DFT-PBEsol run on zinc-blende ScN [F-43m] finished: mean electronic dielectric constant ε∞ = 6.707; vs measured: ScN (Fm-3m): electronic permittivity 8.3 (film, spectroscopic ellipsometry)
DFT-PBEsol run on PtCuAl4 intermetallic [I422], Al_Cu× center, relative to the pure elements, supercell of 24 atoms (remark: doubtful: it includes the strain energy of another functional's geometry) finished: defect formation energy = 0.47 eV
r²SCAN+D3(BJ) run on AsSbSe2Te [R3m], 2D sheet, 1-layer (remark: doubtful) finished: conduction band minimum below the vacuum level = 4.70 eV
DFT-PBEsol run on Ti2AgAl5 intermetallic [P2], W_Ti center (site 2 of 2), W doping level: 25% finished: lattice constant a = 4.873 Å, b = 5.553 Å, unit-cell parameter c = 4.983 Å, average nearest-neighbor distance at the 12-coordinate dopant site = 2.804 Å, change in cell volume per atom = -1.003 %
revPBE run on wurtzite GaN, (10-10) facet, 5.6-Å-thick slab finished: conduction band minimum below the vacuum level = 3.52 eV; vs measured: electron affinity 4.06 eV ((10-10) face, scanning tunnelling spectroscopy in vacuum)
PBE+D3(BJ) run on gamma-InSe, S_Se center (site 1 of 2), substituted fraction x = 1/14 finished: ΔE_sub = -0.22 eV
WC run on SnGeSi4O12 [C2] finished: ΔEf = -2.26 eV/atom
DFT-r2SCAN run on AuAg9Bi2 [Cmmm] finished: average DOS within approximately ±0.4 eV of the Fermi level = 0.286 states/eV per atom
DFT-PBE run on ScGaO3 (scandium gallium oxide) [C2/m] finished: calculated Eg^dir = 3.374 eV
DFT-PBEsol run on TiNbAl6 [Cmmm], neutral Nb-on-Ti antisite, 48-atom cell, from the pure elements (remark: doubtful: it includes the strain energy of another functional's geometry) finished: defect formation energy = -0.07 eV
DFT (LDA) run on ScGe2InTe5 [P3m1], Sb_Te center (site 1 of 5), Sb doping level: 20% (remark: doubtful: the average over energy may be far from the value at the Fermi level itself, and can even change the other way) finished: average DOS within approximately ±0.4 eV of the Fermi level = 0.397 states/eV per atom
rVV10 run on BiRuO3 (bismuth ruthenium oxide) [R3c] (remark: doubtful) finished: average DOS within approximately ±0.4 eV of the Fermi level = 0.631 states/eV per atom
DFT-PBEsol run on MnSnO4 (manganese tin oxide) [P2/m], V_O× center (3-fold site), 24-atom supercell finished: total spin magnetic moment of the cell = 12 μB, maximum local spin moment = 2.469 μB
PET-OMat-S (machine-learned potential) run on Al2PAs [R3m], (11-20) facet, 9.9-Å-thick slab finished: surface formation energy = 0.77 J/m^2
DFT-PBE run on Zr2GeSi3 [C2/m] finished: mean atomic volume = 17.2 A^3/atom
DFT-PBE run on Be2Cr [P63/mmc], (10-10) surface, 7.3 Å film (remark: doubtful) finished: surface formation energy = 3.37 J/m^2